| formula | symmetry | experiment | functional | average volume per atom [Å3/atom] |
|---|---|---|---|---|
| BaGe₅ | Imma | volume = 23.24 Å³/atom (293 K, diffraction) | SevenNet-0 (machine-learned potential) | 24 |
| GST-124 (GeSb₂Te₄) | R3m | - | rev-vdW-DF2 | 31 |
| Sc2InAl2N5 | Imm2 | - | SevenNet-0 (machine-learned potential) | 11 |
| zinc-blende ZnTe | - | volume = 28.22 Å³/atom (diffraction) | DFT (PBE) | 29 |
| Mg₂In₃GaO₈ | R3̄m | - | SevenNet-l3i5 (machine-learned potential) | 13 |
| Hf₄AuZn | C2/m | - | DFT (PBEsol) | 19 |
| Ba₃Mg₂ZnB₃O₉F₃ | R3 | - | LDA+U | 13 |
| spinel cobalt rhodium oxide | - | - | DFT (PBEsol) | 11 |
| In₂S₂Se | C2 | - | PET-OMat-S (machine-learned potential) | 24 |
| TiZr₂N₃ | P3̄m1 | - | MACE-MPA-0 (machine-learned potential) | 11 |
| Sn2Ge6TeSSe6 | Cm | - | rVV10 | 26 |
| Pb₂Ge₂TeSe₃ | Cm | - | PET-MAD-S 1.6 (machine-learned potential) | 30 |